| Compound | Symmetry | Theory | Volume [Å^3/atom] | observed |
|---|---|---|---|---|
| Mg5Au4Ge | P4/mmm | DFT-r2SCAN | 17.8 | - |
| Ba3Bi2Se6 | C2/m | DFT-r2SCAN | 33.5 | - |
| Zr6Cu7Zn16 | Fm-3m | DFT-r2SCAN | 14.9 | - |
| Sr2Pd2In | C2/c | DFT-r2SCAN | 25.7 | volume 25.54 Å³/atom (diffraction) |